## NaGaSe2 in I-42d
r²SCAN+rVV10 results
mean atomic volume: 26 Å³/atom

## NaHfS₂ in R-3m
DFT-r2SCAN results
mean atomic volume: 19 Å³/atom

## Li₄HgP₂ in R3m
DFT-r2SCAN results
mean atomic volume: 16 Å³/atom

## CaNi₂P₂ in I4/mmm
DFT-r2SCAN results
mean atomic volume: 14 Å³/atom

## LiCaSb in P6₃mc
DFT-r2SCAN results
mean atomic volume: 25 Å³/atom

## LiPdSb in F-43m
DFT-r2SCAN results
mean atomic volume: 19 Å³/atom

## 2H-WSe₂ in P6₃/mmc
r²SCAN+D4 results
mean atomic volume: 21 Å³/atom
experiment: volume 20.15 Å³/atom (diffraction)

## Pa₃Ru₃Ga₈ in Immm
DFT-r2SCAN results
mean atomic volume: 18 Å³/atom

## RbLi₂LaF₆ in P4/mmm
DFT-r2SCAN results
mean atomic volume: 12 Å³/atom

## Bi₃O₂S₃ in I4/mmm
r²SCAN+rVV10 results
mean atomic volume: 21 Å³/atom
experiment: volume 20.31 Å³/atom (diffraction)

## MgIn₂Se₄ in I-4
DFT-r2SCAN results
mean atomic volume: 29 Å³/atom

## MnIrS4 in P21/c
DFT-r2SCAN results
mean atomic volume: 14 Å³/atom

## Sr(SCN)₂ in Immm
DFT-r2SCAN results
mean atomic volume: 21 Å³/atom
experiment: Sr(SCN)2 (C2/c): volume 19.12 Å³/atom (diffraction)

## MgZnSbN3 in Cm
DFT-r2SCAN results
mean atomic volume: 13 Å³/atom

## Pt3Ga2Al3Si in Imm2
DFT-PBEsol results
mean atomic volume: 17 Å³/atom

## HgCd₂ in I4/mmm
DFT-r2SCAN results
mean atomic volume: 23 Å³/atom

## SnIF in Pmn21
r²SCAN+rVV10 results
mean atomic volume: 27 Å³/atom

## Rb₂Sr(TeO₃)₂ in R-3
DFT-PBEsol results
mean atomic volume: 20 Å³/atom

## Cs₂AlBS₄ in C2
r²SCAN+rVV10 results
mean atomic volume: 28 Å³/atom

## CaMg₃Zn₂As₄ in P-3m1
DFT-r2SCAN results
mean atomic volume: 21 Å³/atom

## SnH₂B₂O₅ in Cm
r²SCAN+rVV10 results
mean atomic volume: 9 Å³/atom

## NaAlSiO4 in I-4
DFT-PBEsol results
mean atomic volume: 13 Å³/atom
experiment: NaAlSiO4 (P32): volume 13.44 Å³/atom (300 K, diffraction)

## CaHfO3 in R3c
DFT-r2SCAN results
mean atomic volume: 13 Å³/atom

## CsOH in P3m1
DFT-r2SCAN results
mean atomic volume: 22 Å³/atom